Calculated properties

ScHfAl (I4mm) was studied in DFT-r2SCAN, where its PDOS(E<sub>F</sub>) of scandium 3d orbitals per eV per atom of Sc equals 0.83, its PDOS(E<sub>F</sub>) of hafnium 5d orbitals per eV per atom of Hf equals 0.80 and its PDOS(E<sub>F</sub>) of aluminum 3p orbitals per eV per atom of Al equals 0.30.
Within r2SCAN+U, RbBaMnO4 (Pnma) is found to have an average atomic basin volume of rubidium from Bader analysis of 23.8 Å³, an average atomic basin volume of barium from Bader analysis of 23.8 Å³, an average atomic basin volume of manganese from Bader analysis of 7.5 Å³ and an average atomic basin volume of oxygen from Bader analysis of 16.2 Å³.
Within r2SCAN+rVV10, C<sub>7</sub>H<sub>8</sub>AuBrN<sub>2</sub> (P-1) is found to have an electron effective mass for density of states calculations of 1.5 m0, an effective density of states in the conduction band at 300 K of 4.7e+19 per cm³, a CB1–CB2 separation of 1.00 eV, a m<sub>h</sub>* of 7.5 m0, a valence band DOS mass of 9.4 m0 and a 300 K effective density of valence-band states N<sub>V</sub> of 7.2e+20 per cm³.
YCu<sub>4</sub>Ge<sub>2</sub> (P4<sub>2</sub>/mnm) was studied in DFT-r2SCAN, where its avg. Bader charge (Y) equals 1.70 e, its avg. Bader charge (Cu) equals -0.07 e and its avg. Bader charge (Ge) equals -0.70 e.
In<sub>2</sub>O(AsO<sub>4</sub>) (P-1) was studied in DFT-r2SCAN, where its stiffness coefficient c<sub>45</sub> equals 5.3 GPa, its stiffness coefficient c<sub>46</sub> equals -5.9 GPa and its stiffness coefficient c<sub>56</sub> equals 9.0 GPa.
Within r2SCAN+rVV10, Ca<sub>2</sub>LaIr (Cmcm) is found to have an absorption cross section per unit volume of a small sphere in water from 400 to 700 nm of 23 μm²/μm³ and an absorption cross section per unit volume of a small sphere in water from 700 to 1350 nm of 7.2 μm²/μm³.
thiospinel MnSc<sub>2</sub>S<sub>4</sub> was studied in DFT-r2SCAN, where its maximum sphere-projected spin moment equals 4.22 μB. In the lab, MnSc2S4 (Fd-3m) shows an ordered moment of 5.27 μB (cubic spinel, single crystal, for Mn, 1.38 K, single-crystal neutron diffraction refinement).
Within DFT-HSE06, Ag3(AsO4)2 (P21/c) is found to have a size of the largest magnetic moment inside any silver atomic sphere of 0.51 μB and a size of the largest magnetic moment inside any oxygen atomic sphere of 0.12 μB.
Within DFT-r2SCAN, Cs<sub>2</sub>HgOsF<sub>6</sub> (C2/m) is found to have an Os-site μ<sub>spin</sub> magnitude (incl. SOC) of 0.94 μB and a net μ<sub>spin</sub> (SOC) of 1.88 μB per formula unit.
Sr2Cu(BO3)2 (C2/m) was studied in r2SCAN+U, where its mean Cu spin magnetic moment including the spin polarization it induces equals 1 μB.
Within DFT-r2SCAN, Ni<sub>6</sub>InBi (P4/mmm) (remark: metallic, and in good metals electrons carry most of the heat) is found to have a bulk modulus divided by modulus of rigidity of 2.36, a longitudinal sound velocity v<sub>L</sub> of 4.95 km/s, a transverse sound velocity of 2.58 km/s, an average sound velocity of 2.88 km/s, a Debye temp. of 365 K and a minimal lattice thermal conductivity (k<sub>min</sub>) of 1.0 W/m·K.
Within DFT-r2SCAN, Ho<sub>6</sub>Ni<sub>2</sub>Sn (Immm) is found to have an imaginary dielectric function ε<sub>2</sub> (interband only) at 3 eV of 12 and an imaginary dielectric function ε<sub>2</sub> (interband only) at 5 eV of 5.9.
BaGaAlO<sub>4</sub> (C2) was studied in DFT-HSE06, where its computed lowest direct bandgap equals 5.36 eV and its computed E<sub>g</sub>^SOC equals 5.36 eV.
YbAg<sub>2</sub> (I4/mmm) was studied in DFT-r2SCAN, where its V/N equals 21.3 Å³ per atom. Experiment gives YbAg2 (Imma) a volume of 22.93 Å³/atom (diffraction).
Tl<sub>2</sub>AgICl<sub>6</sub> (C2/m) was studied in r2SCAN+rVV10, where its electron effective mass along [010] equals 0.18 m0, its electron effective mass m<sub>e</sub>* at 4° from a equals 2.4 m0 and its electron effective mass at 4° from the normal to the ab plane equals 11 m0.
MgAgSb (I-4c2) was studied in DFT-r2SCAN, where its energy separation between the two highest valence bands equals 0.52 eV.